Calculations on hexaiodobenzene (periodobenzene) (-0.75% biaxial strain in the (001) plane) with r2SCAN+D3(BJ) yield an average volume per atom of 25.1 Å^3/atom. As measured, unstrained C6I6 (P21/c) has a volume of 25.07 Å³/atom (100 K, diffraction).
With r2SCAN+D3(BJ), we obtain for Ti4Te5S3 (Cm) an average volume per atom of 24.5 Å^3/atom.
Calculations on monoclinic SnZrPb₂O₆ (Pm) with LDA yield a conduction-band effective mass of 0.47 m₀.
Calculations on Mg3Pb4S7 (R-3m) with PET-MAD-S 1.6 (machine-learned potential) yield a formation energy from the elements of -1.07 eV atom⁻¹.
Calculations on CsBiF4 (C2) with r²SCAN yield a formation energy from the elements of -2.75 eV atom⁻¹.
With PET-OMat-S (machine-learned potential), we obtain for trigonal Fe₅Ge (P3̄m1) a formation energy from the elements of -0.07 eV atom⁻¹.
With HSE06, we obtain for orthorhombic Al₂SiO₅ (Cmcm) (on the lattice of Al2TiO5) a calculated band-gap energy of 6.48 eV. In the lab, unstrained Al2SiO5 (Pnma) shows a band gap of 9.1 eV (single crystal, XPS valence edge plus core-level electron energy loss onset).
With r²SCAN, we obtain for trigonal W₄V₅ (P3̄m1) an average DOS within approximately ±0.2 eV of the Fermi level of 0.977 states/eV per atom.
Calculations on orthorhombic Al₄GaAs₄Sb (Imm2) (+0.75% biaxial strain in the (001) plane) with HSE06 yield a length of lattice vector a of 4.115 angstrom, a lattice constant b of 4.115 angstrom, a unit cell dimension c of 28.52 angstrom, a crystal density of 4.120 g/cc, a nearest-neighbor distance averaged over all atoms of 2.490 angstrom and a shortest As nearest-neighbour distance of 2.474 angstrom.
With TASK, we obtain for tetragonal Cd₂Sn₆TeSe₇ (I4/mmm) (on the lattice of Sn6Ge2TeSe7) an average DOS within approximately ±0.4 eV of the Fermi level of 0.097 states/eV per atom.
With GGA-PBEsol, we obtain for orthorhombic GaLaCaSi (Amm2) an average DOS within approximately ±0.2 eV of the Fermi level of 0.481 states/eV per atom, a mean magnitude of the group velocity on the Fermi surface of 3.027 10⁵ m/s, a modulus of rigidity (Hill average) of 35.62 GPa, a Hill-averaged Young's modulus of 88.51 GPa, a Poisson's ratio (Hill) of 0.242 and a longitudinal wave speed cL in a polycrystal of 4.779 km/s.
Calculations on S (P-1) (at 1 GPa) with r2SCAN+D3(BJ) yield a longest S–neighbour distance in the first coordination sphere of 2.051 angstrom and a ΔV/V of -6.948 %.